First-principles data

Compound	Symmetry	System	expt.	Method	Result
ClSbSr₄Te₂	I4/mmm, no. 139	biaxial ε_∥ = -2.4%, (100) plane	-	SevenNet-0+D3(BJ) (machine-learned potential)	cell volume per atom 34.1 A^3/atom
Si₂TiW₂Zr	P4mm, no. 99	-	-	HSE06	lowest zone-center optical phonon frequency (negative if imaginary) 121.1 1/cm
Ta2Si3C5	P3m1	-	-	r2SCAN	DOS near E_F (about ±0.2 eV) 0.281 states/eV per atom
AgAu₂Ga	P4/mmm, no. 123	-	-	PET-OMat-S (machine-learned potential)	E_f -0.11 eV per atom
CsH₂I	Pmmn, no. 59	-	-	WC	cell volume per atom 29.9 A^3/atom
Al₂Hf₃W	P3̄m1, no. 164	-	-	PBEsol	C33 278.2 GPa; C44 59.96 GPa; ν_VRH 0.302; longitudinal sound speed in the polycrystalline material 4.467 km/s; polycrystalline shear wave velocity 2.378 km/s; Debye temperature (elastic) 301.1 K
ThO2	Fm-3m	-2.25% uniaxial strain along [111]	unstrained ThO2 (Fm-3m): volume = 14.57 Å³/atom (diffraction)	MS0	cell volume per atom 14.4 A^3/atom
AgSr₂Zn	Fm3̄m, no. 225	-	-	revTPSS	E_f -0.10 eV per atom
InVO4	I41/a	on the lattice of ScVO4	-	HISS	lowest zone-center optical phonon frequency (negative if imaginary) 144.7 1/cm
AgCaSbSr	F4̄3m, no. 216	-	-	HSE06	theoretical band gap 0.20 eV
Al₂As₃In₄P₃	P3m1, no. 156	-	-	PBEsol	theoretical band gap 0.58 eV
Al₂As₂Cs₂S	C2/m, no. 12	under 6 GPa	-	HSE06	lowest zone-center optical phonon frequency (negative if imaginary) 60.29 1/cm
Al₂CaTe₄	I422, no. 97	-	-	PET-OMAD-S (machine-learned potential)	E_f -0.74 eV per atom
InLi₂	I4/mmm, no. 139	in the unit cell of Mg₂In	-	AM05	DOS near E_F (about ±0.2 eV) 0.354 states/eV per atom
CNTi₃W	Imm2, no. 44	-	-	r2SCAN	resistivity ρ at 300 K 39.0 uOhm cm
vanadyl arsenate	P4/nmm, no. 129	in the unit cell of VPO₅	-	evGW0@r2SCAN	theoretical band gap 4.53 eV